First-principles data

compound & symmetry & system & functional & remark & result & experimental value \\
\hline
Ga$_{2}$Te$_{5}$ & I4/m, No. 87 & (001) in-plane biaxial strain of +2.4%, no out-of-plane cell relaxation & DD-PBE0 & - & calculated smallest direct gap 1.617 eV & Ga2Te5 (I4/m): smallest direct gap = 1.36 eV (film, optical absorption corrected for scattering) \\
calcite-type ZnCO$_{3}$ & - & - & TPSS & - & calculated smallest direct gap 4.853 eV & - \\
AgSO4 & P-1 & -1.5% biaxial strain in the (010) plane & HSE & doubtful & calculated smallest direct gap 1.196 eV & - \\
MgGeSb2 & I-42d & at 1.5 GPa & PBEsol+D3(BJ) & - & calculated smallest direct gap 0.468 eV & - \\
Sn3Pb3S2Se4 & C2 & -1% biaxial strain in the (010) plane & TPSSh & doubtful: the run may have ended in a false, metastable or unconverged electronic or spin state & calculated smallest direct gap 0.233 eV & - \\
chalcopyrite CuInS2 & I-42d & -2% biaxial strain in the (100) plane & HSE & - & calculated smallest direct gap 1.297 eV; energy relative to the unstrained cell 4.098 meV/atom; mean in-plane stress, positive in tension -1.540 GPa & unstrained CuInS2 (chalcopyrite, I-42d): band gap = 1.5 eV (298 K) \\
Y$_{2}$CN$_{2}$O$_{2}$ & P$\bar{3}$m1, No. 164 & +2.25% [11$\bar{2}$0]/[1$\bar{1}$00] shear strain & r2SCAN0 & - & calculated smallest direct gap 6.092 eV & - \\
AuAgY$_{2}$Ba$_{2}$Se$_{2}$Te$_{4}$ & Amm2, No. 38 & - & DD-r2SCANH+SOC & - & calculated smallest direct gap 1.995 eV & - \\
SiP & R3m, No. 160 & lattice fixed to that of GeP & HSE & - & calculated smallest direct gap 2.291 eV & unstrained SiP (Cmc21): band gap = 1.71 eV \\
CaGe3S4 & Pm & -1.2% biaxial strain in the (010) plane & evGW0@r2SCAN & - & calculated smallest direct gap 0.986 eV & - \\
Sn$_{2}$HfS$_{4}$Se$_{2}$ & Cm, No. 8 & -2.4% isotropic strain within the (001) plane & r2SCAN+rVV10 & - & calculated smallest direct gap 1.196 eV & - \\
MgCd2Te3 & Cmc21 & - & HSE & - & calculated smallest direct gap 2.133 eV & - \\
2H-WSe$_{2}$ & - & +6.75% [1$\bar{1}$00]/[11$\bar{2}$0] shear strain & rev-vdW-DF2 & - & calculated smallest direct gap 1.490 eV & unstrained WSe2 (P63/mmc): smallest direct gap = 1.69 eV (0 K, reflectance of the A exciton) \\
ordered HgS$_{0.5}$Te$_{0.5}$ & P$\bar{4}$m2, No. 115 & +2% isotropic strain within the (001) plane & SOGGA11-X & - & calculated smallest direct gap 1.440 eV; energy relative to the unstrained cell 3.629 meV/atom; mean in-plane stress, positive in tension 0.989 GPa & - \\
ZrSe$_{3}$ & P2$_{1}$/m, No. 11 & under uniaxial strain of +2% in the [010] direction, other dimensions fixed & HSE06+D3(BJ) & - & calculated smallest direct gap 1.303 eV; energy relative to the unstrained cell 3.874 meV/atom; uniaxial stress, positive in tension 2.679 GPa & - \\
Li5NBr2 & Immm & - & DFT-LDA & - & calculated smallest direct gap 2.526 eV & - \\
LaBi2O4Br & P4/mmm & -1.6% uniaxial strain along [100] & DD-r2SCANH & - & calculated smallest direct gap 3.428 eV & - \\
SnLiCsBr$_{4}$Cl$_{2}$ & C2, No. 5 & (001) in-plane biaxial strain of -3%, no out-of-plane cell relaxation & HSE & - & calculated smallest direct gap 3.496 eV; energy relative to the unstrained cell 6.305 meV/atom; mean in-plane stress, positive in tension -0.996 GPa & - \\
Zn4SSeTe2 & Cm & +1.5% uniaxial strain along [010] & HSE & - & calculated smallest direct gap 1.299 eV; energy relative to the unstrained cell 1.254 meV/atom; uniaxial stress, positive in tension 1.054 GPa & - \\
MgCd3SeTe3 & Pmm2 & -1% uniaxial strain along [010] & HSE & - & calculated smallest direct gap 1.694 eV & - \\
ZrS$_{3}$ & P2$_{1}$/m, No. 11 & under uniaxial strain of +2.25% in the [100] direction & rev-vdW-DF2 & - & calculated smallest direct gap 1.154 eV & unstrained ZrS3 (ZrSe3 type, P21/m): smallest direct gap = 2.57 eV (single crystal, E perpendicular to b, optical absorption) \\
Na$_{2}$H$_{2}$SSe & Pm, No. 6 & - & revPBE0 & - & calculated smallest direct gap 4.802 eV & - \\
zinc-blende ZnSe & - & under uniaxial strain of +1.5% in the [001] direction & HSE & - & calculated smallest direct gap 2.380 eV & unstrained ZnSe (F-43m): band gap = 2.67 eV (300 K, direct) \\
ordered Ga$_{0.25}$Al$_{0.75}$N & Amm2, No. 38 & -0.5% isotropic strain within the (001) plane & HSE & - & calculated smallest direct gap 4.516 eV & Ga0.25Al0.75N (alloy, wurtzite, P63mc): band gap = 5.25 eV (film, 300 K, deep-UV photoluminescence) \\
H$_{2}$Sb$_{2}$ZrO$_{6}$ & P$\bar{3}$m1, No. 164 & - & HSE06+D3 & - & calculated smallest direct gap 4.965 eV & - \\
CdAs2 & I4122 & - & B1WC & - & calculated smallest direct gap 1.549 eV & - \\
VGaO$_{4}$ & I$\bar{4}$, No. 82 & at a pressure of 4 GPa & GGA-PBEsol & doubtful: it relaxed to a cell whose proportions differ from the given one's by over 8% & calculated smallest direct gap 3.178 eV & - \\
AlAg$_{2}$NaCl$_{6}$ & R3, No. 146 & - & GGA-PBEsol & - & calculated smallest direct gap 2.581 eV & - \\
SbOCl & P4/nmm & - & RS-DDH & - & calculated smallest direct gap 3.904 eV & - \\
Al$_{3}$Ga$_{4}$P$_{3}$Sb$_{4}$ & R3m, No. 160 & +4.5% [0001]/[1$\bar{1}$00] shear strain & HISS & - & calculated smallest direct gap 0.487 eV; energy relative to the unstrained cell 6.422 meV/atom; shear stress 1.859 GPa & - \\
BaGeF$_{6}$ & R$\bar{3}$m, No. 166 & lattice fixed to that of BaSiF$_{6}$ & DSH & - & calculated smallest direct gap 12.48 eV & - \\
PtSn$_{2}$SSe$_{5}$ & P3m1, No. 156 & at a pressure of 4 GPa & HISS & - & calculated smallest direct gap 1.813 eV & - \\